Simulation summary

Calculations on RhRe (#57) with r2SCAN, from the Fermi surface yield a mean plasma frequency of 4.78 eV.
With r2SCAN+rVV10, we obtain for In₃₁IrSb₃₂ (#8) a density of 5.80 g/cm³, an energy above competing phases of 65 meV/atom, a cohesive energy of 2.94 eV/atom and a states at Fermi level of 0.10 per eV per atom.
Calculations on bismuth arsenate (#11) with DFT-PBEsol yield a calculated band gap of 3.41 eV.
In the lab, MnWO4 (P2/c) shows a density of 7.15 g/cm³ (huebnerite). With r2SCAN+U, we obtain for manganese tungstate (#13) a density of 7.22 g/cm³ and an energy above competing phases of -96 meV/atom.
Calculations on ZnMgTe₂ (#122) with DFT-r2SCAN yield a volume of 31.1 Å³/atom.
Experiment gives BaSi2 (orthorhombic BaSi2 type, Pnma) a density of 3.54 g/cm³. Calculations on barium disilicide (#191) with DFT-r2SCAN yield a density of 4.25 g/cm³, a cohesive energy of 4.18 eV/atom and a states at Fermi level of 0.619 per eV per atom.
In experiments on SiS2 (Ibam), the density is 2020 kg/m³ (298 K) and the cohesive energy is 4.21 eV per atom (heats of formation). Calculations on silicon disulfide (#137) with DFT-r2SCAN yield a density of 2.33 g/cm³, an energy above competing phases of 75 meV/atom and a cohesive energy of 4.21 eV/atom.
With DFT-r2SCAN, we obtain for the (001) face of Ni₄Ge₃Si (#11) (spin-paired calculation) a work function of 4.54 eV.
Calculations on TaMgLaSrO₆ (#7) with DFT-r2SCAN yield a formation energy of -3.40 eV/atom.
Calculations on the (101) face of Be₃Cd₂Se₄S (#4) with r2SCAN+rVV10 yield a surface energy of 0.52 J/m2.
With the study of doping limits (r2SCAN, against HSE06's band edges), we obtain for CsGaS2-mC64 (C2/c) a p-type doping limit above the valence-band top of 0.13 eV and a n-type doping limit below the conduction-band bottom of 0.36 eV.
With DFT-r2SCAN, we obtain for MgSm₂Ge₂ (#65) a volume of 23.6 Å³/atom.
With PBEsol ΔSCF, scaled to measurement, we obtain for Al₁₇Gd₁₂Si₃O₄₅N₃ (#1) (site: Gd1) an estimated energy of Ce³⁺'s lowest 4f-5d absorption of 1.94 eV.
With r2SCAN+U, we obtain for WNbO₅ (#15) a density of 6.91 g/cm³ and an energy above competing phases of 32 meV/atom.
With LAK, we obtain for Zn₇Mg₈BaSi₁₆P₃₂ (#81) a magnetic moment of 0.00 μB/atom.
Calculations on the Hᵢ defect in Pt₂ThNd₂ (#12) with DFT-r2SCAN (remark: 4f moments left out) yield a binding energy of one added H atom of 1.01 eV, a volume that one added H atom takes up of 1.9 Å³ and a change of the cell's net moment with one H atom added of -0.73 μB.